{"compound": "Ba5Ta4O15", "space_group": "P-3m1", "system": "+3% biaxial strain in the (0001) plane", "method": "r²SCAN", "mean atomic volume [A^3/atom]": 14.9, "measured": "unstrained Ba5Ta4O15 (P-3m1): volume = 14.23 Å³/atom (diffraction)"}